DFT results

rock-salt hafnium monocarbide [#225]
functional: revPBE
shear modulus of a randomly oriented polycrystal: 178 GPa
aggregate Young's modulus: 423 GPa
Poisson coefficient ν in the isotropic approximation: 0.190
elastic stiffness constant C11: 481 GPa
elastic stiffness constant C12: 100 GPa
elastic stiffness constant C13: 100 GPa
experiment: shear modulus = 193 GPa (300 K), Young's modulus = 421 GPa (298 K), Poisson's ratio = 0.18 (cubic), C11 = 500 GPa, C12 = 114 GPa (B1 NaCl, 298 K)

γ-tin(IV) nitride
functional: optB86b-vdW
shear modulus of a randomly oriented polycrystal: 95.3 GPa
aggregate Young's modulus: 240 GPa
Poisson coefficient ν in the isotropic approximation: 0.260
elastic stiffness constant C11: 250 GPa
elastic stiffness constant C12: 125 GPa
elastic stiffness constant C13: 125 GPa
experiment: shear modulus = 64 GPa (γ, spinel, nanoindentation)

yttrium hexaboride [#221]
functional: r2SCAN
shear modulus of a randomly oriented polycrystal: 84.2 GPa
aggregate Young's modulus: 218 GPa
Poisson coefficient ν in the isotropic approximation: 0.296
elastic stiffness constant C11: 480 GPa
elastic stiffness constant C12: 28.2 GPa
elastic stiffness constant C13: 28.2 GPa
experiment: Young's modulus = 383 GPa

CuSiO3·H2O dioptase
functional: r2SCAN+rVV10
shear modulus of a randomly oriented polycrystal: 43.6 GPa
aggregate Young's modulus: 114 GPa
Poisson coefficient ν in the isotropic approximation: 0.312
elastic stiffness constant C11: 162 GPa
elastic stiffness constant C12: 76.6 GPa
elastic stiffness constant C13: 64.0 GPa

sapphire (aluminium oxide)
functional: revPBE+D3
shear modulus of a randomly oriented polycrystal: 155 GPa
aggregate Young's modulus: 381 GPa
Poisson coefficient ν in the isotropic approximation: 0.233
elastic stiffness constant C11: 464 GPa
elastic stiffness constant C12: 151 GPa
elastic stiffness constant C13: 112 GPa
experiment: shear modulus = 162 GPa (corundum), Young's modulus = 379 GPa (FP alumina fibre), Poisson's ratio = 0.21 (density 3.7 g/cm3, not fully dense), C11 = 497.3 GPa (sapphire, single crystal), C12 = 162.6 GPa (sapphire, single crystal), C13 = 110.9 GPa (single crystal, 300 K)

Al2Co3O12Si3 garnet
functional: PBE0
shear modulus of a randomly oriented polycrystal: 90.5 GPa
aggregate Young's modulus: 233 GPa
Poisson coefficient ν in the isotropic approximation: 0.287
elastic stiffness constant C11: 308 GPa
elastic stiffness constant C12: 119 GPa
elastic stiffness constant C13: 119 GPa

monoclinic arsenic(III) telluride
functional: optB88-vdW
shear modulus of a randomly oriented polycrystal: 17.5 GPa
aggregate Young's modulus: 42.8 GPa
Poisson coefficient ν in the isotropic approximation: 0.221
elastic stiffness constant C11: 38.4 GPa
elastic stiffness constant C12: 8.3 GPa
elastic stiffness constant C13: 9.0 GPa

rutile-type cobalt difluoride
functional: RPBE
shear modulus of a randomly oriented polycrystal: 21.9 GPa
aggregate Young's modulus: 60.4 GPa
Poisson coefficient ν in the isotropic approximation: 0.381
elastic stiffness constant C11: 88.2 GPa
elastic stiffness constant C12: 82.7 GPa
elastic stiffness constant C13: 69.3 GPa
experiment: shear modulus = 39.22 GPa (rutile, 298 K, Hill average from single-crystal elastic constants, resonance), Poisson's ratio = 0.347 (rutile, 298 K, Hill average from single-crystal elastic constants, ultrasonic pulse)

zircon-type dysprosium orthovanadate
functional: LAK
shear modulus of a randomly oriented polycrystal: 52.7 GPa
aggregate Young's modulus: 141 GPa
Poisson coefficient ν in the isotropic approximation: 0.335
elastic stiffness constant C11: 251 GPa
elastic stiffness constant C12: 55.0 GPa
elastic stiffness constant C13: 92.3 GPa
experiment: C11 = 242 GPa, C12 = 50 GPa (tetragonal I4_1/amd, 298 K, Brillouin scattering)

inverse spinel NFO [#74]
functional: r2SCAN+U
shear modulus of a randomly oriented polycrystal: 75.7 GPa
aggregate Young's modulus: 201 GPa
Poisson coefficient ν in the isotropic approximation: 0.330
experiment: NiFe2O4 (Fd-3m): Young's modulus = 180 GPa, Poisson's ratio = 0.327 (polycrystal, 298 K); NiFe2O4 (trevorite, Fd-3m): shear modulus = 71.3 GPa (ultrasonic)

Lu [P63/mmc]
functional: PBE+D3
shear modulus of a randomly oriented polycrystal: 35.4 GPa
aggregate Young's modulus: 85.9 GPa
Poisson coefficient ν in the isotropic approximation: 0.212
elastic stiffness constant C11: 98.7 GPa
elastic stiffness constant C12: 29.4 GPa
elastic stiffness constant C13: 22.3 GPa
experiment: shear modulus = 27.1 GPa (hcp, 300 K), Young's modulus = 68.5 GPa (hcp), Poisson's ratio = 0.261 (hcp, 300 K), C11 = 90.25 GPa (hcp, single crystal, 77.2 K), C12 = 32 GPa (single crystal, ultrasonic), C13 = 28.3 GPa (hcp, single crystal, 77.2 K)

YCu2 [Imma]
functional: PBE+D3
shear modulus of a randomly oriented polycrystal: 24.6 GPa
aggregate Young's modulus: 67.7 GPa
Poisson coefficient ν in the isotropic approximation: 0.379
elastic stiffness constant C11: 144 GPa
elastic stiffness constant C12: 64.9 GPa
elastic stiffness constant C13: 94.6 GPa